First-principles data

rev-vdW-DF2 predicts that TlSiTe3 (C2/m) has a volume of 32 Å³/atom.

hybrid DFT (HSE06) gives Tl2MnFCl3 (Immm) (remark: not the ground state) a volume of 26 Å³/atom.

DFT-PBEsol gives Cd₃Zn₃S₂Te₄ (Pm) a volume of 28 Å³/atom.

DFT (r2SCAN) predicts that lime (CaO) (under biaxial strain of -1.2% in the (110) plane) has a volume of 14 Å³/atom. In the lab, unstrained CaO (Fm-3m) shows a volume of 13.92 Å³/atom (298 K, diffraction).

PET-MAD-S 1.6 (machine-learned potential) gives ordered W₀.₇₅Mo₀.₂₅Si₂ (Cmmm) (under biaxial strain of +1.2% in the (010) plane) a volume of 14 Å³/atom.

DFT-PBEsol predicts that B₂PAs (P3m1) (under biaxial strain of +1.2% in the (0001) plane) has a volume of 13 Å³/atom.

DFT (r2SCAN) gives CrFe₃Te₄ (P4̄3m) (remark: doubtful) a volume of 26 Å³/atom.

PBEsol+D3(BJ) gives zinc sulphide (P4₂/mnm) a volume of 20 Å³/atom. In the lab, ZnS (4-layer polytype, P63mc) shows a volume of 19.81 Å³/atom (diffraction).

DFT-PBEsol gives Mn₂FePtPd₂ (P4mm) (-1.5% [110] uniaxial strain) (remark: not the ground state) a volume of 14 Å³/atom.

DFT-PBEsol predicts that BaAu₄Bi₄ (I4/m) has a volume of 27 Å³/atom.

r²SCAN+rVV10 predicts that Ca₂Ni₃CuSiGe (P3m1) has a volume of 17 Å³/atom.

DFT (r2SCAN) predicts that Pd₅AuIn₄ (P4/mmm) (under biaxial strain of +3% in the (100) plane) has a volume of 18 Å³/atom.

MACE-MPA-0 (machine-learned potential) predicts that DyCuNiGe₂ (I4̄m2) (-3% [100] uniaxial strain) has a volume of 16 Å³/atom.

DFT (r2SCAN) predicts that IrTl₂SbO₈ (Cmmm) has a volume of 13 Å³/atom.

DFT (LDA) predicts that manganese aluminum (Pm3̄m) (parallel (FM) spin order) has a volume of 12 Å³/atom.

HSE06+D3(BJ) gives C₂N₂O₆S₂ (C2/c) (under 6 GPa pressure) a volume of 11 Å³/atom.